Computed values

## beta-tin monoselenide (No. 63), +0.75% (010) biaxial strain
rev-vdW-DF2 results
a: 4.293 Å
lattice parameter b: 11.76 Å
length of lattice vector c: 4.311 Å
ρ: 6.031 g/cm^3
average nearest-neighbor distance: 2.735 Å
minimum distance from Sn to its nearest neighbors: 2.735 Å
experimental value: unstrained SnSe (orthorhombic, Pnma): density = 6.18 g/cm³

## Ni5Se8 (C2/m)
PBE results
computed electronic band gap: 0.00 eV

## orthorhombic ZrSiCSn (No. 25)
PET-OMat-S (machine-learned potential) results
remark: without LO-TO splitting
maximum zone-center phonon frequency (no LO-TO splitting): 783 cm-1

## rutile ZnF2 (P42/mnm), +3% uniaxial strain along [001], other dimensions held
PBEsol results
me*: 0.42 m₀

## cubic BiCa6SiN2 (No. 225)
LDA results
density of states within about 0.2 eV of the Fermi energy: 0.488 states/eV per atom
arithmetic mean of the Voigt and Reuss shear moduli: 49.89 GPa
VRH Young's modulus: 119.9 GPa
c11: 135.6 GPa
c12: 32.77 GPa
c44: 48.90 GPa

## tetragonal HgInNaSc (No. 129)
r²SCAN results
density of states within about 0.2 eV of the Fermi energy: 0.494 states/eV per atom

## GeSb2Se2Te2, sheet, both in-plane lattice constants changed by -0.75%
HSE06@PBE results
computed electronic band gap: 0.89 eV

## trigonal ordered Ga0.5Al0.5P (No. 156), ε = +2% along [1-100], all other strain components zero
PBE results
total energy per atom referenced to zero strain: 3.834 meV/atom
uniaxial normal stress (compression negative): 2.890 GPa

## tetragonal NbHfSr2O6 (No. 123)
SevenNet-0 (machine-learned potential) results
arithmetic mean of the Voigt and Reuss shear moduli: 71.96 GPa
VRH Young's modulus: 187.9 GPa
c11: 303.5 GPa
c12: 85.74 GPa
c13: 91.12 GPa
c33: 305.0 GPa

## cubic cesium tin tribromide (No. 221)
LDA results
cell volume per atom: 36.5 Å3/atom

## monoclinic ordered Mg0.5Cd0.5PbO2 (No. 6), +1.8% [001]/[010] shear strain
PBE results
total energy per atom referenced to zero strain: 0.203 meV/atom
shear stress: 0.168 GPa

## trigonal NiCo2Fe (No. 156)
MACE-MPA-0 (machine-learned potential) results
arithmetic mean of the Voigt and Reuss shear moduli: 66.67 GPa
VRH Young's modulus: 177.5 GPa
c11: 273.8 GPa
c12: 144.5 GPa
c13: 97.61 GPa
c33: 349.4 GPa

## orthorhombic AlFeCo2 (No. 63)
PBE+D2 results
density of states within about 0.4 eV of the Fermi energy: 0.438 states/eV per atom
spin polarisation of the electronic states near the Fermi level: 5.19 %
largest atomic spin magnetic moment: 2.771 μB
experimental value: CoFe0.5Al0.5 (Pm-3m): ordered moment = 2.68 μB (film, 10 nm, for Fe, 300 K, XMCD sum rules)

## trigonal Mn2Sb2O5 (No. 164), at 1.5 GPa
rev-vdW-DF2 results
relative volume change: -2.234 %

## hexagonal RuTaN2 (No. 187)
PET-OMat-S (machine-learned potential) results
formation energy from the elements: -0.15 eV per atom

## RuCuGa4 (Pmmm)
r²SCAN results
remark: doubtful: it includes the strain energy of another functional's geometry
formation energy from the elements: -0.15 eV per atom

## trigonal Zn5CdSe6 (No. 156)
HSE06@PBE results
computed direct band gap: 1.877 eV
experimental value: Zn5CdSe6 (alloy, F-43m): band gap = 2.43 eV (295 K, free-exciton photoluminescence)

## hexagonal holmium diboride (No. 191)
PBE+U results
remark: doubtful
density of states within about 0.2 eV of the Fermi energy: 0.325 states/eV per atom
spin polarisation of the electronic states near the Fermi level: -2.90 %

## GaAl2PAs2 (Cm), -0.75% biaxial strain in the (001) plane
PBE results
hole effective mass (harmonic mean over directions): 0.222 m₀
total energy per atom referenced to zero strain: 1.119 meV/atom
avg. in-plane stress (+ = tension): -1.015 GPa

## orthorhombic ordered BeCd2Se0.5Te2.5 (No. 25)
PET-MAD-S 1.6 (machine-learned potential) results
remark: without LO-TO splitting
maximum zone-center phonon frequency (no LO-TO splitting): 440 cm-1

## W2SSe3 (P-6m2), P-6m2 order with 15% unlike pairs
PET-OMat-S+D3(BJ) (machine-learned potential) results
formation energy from the elements: -0.65 eV per atom

## monoclinic Ga7BAs8 (No. 6)
PET-OMAD-S (machine-learned potential) results
remark: without LO-TO splitting
maximum zone-center phonon frequency (no LO-TO splitting): 550 cm-1

## tetragonal AlGa2In3As6 (No. 115)
PET-OMAD-S+D3(BJ) (machine-learned potential) results
remark: without LO-TO splitting
maximum zone-center phonon frequency (no LO-TO splitting): 363 cm-1

## tetragonal ordered Mg0.5Zn0.5O (No. 115)
PBEsol results
cell volume per atom: 11.8 Å3/atom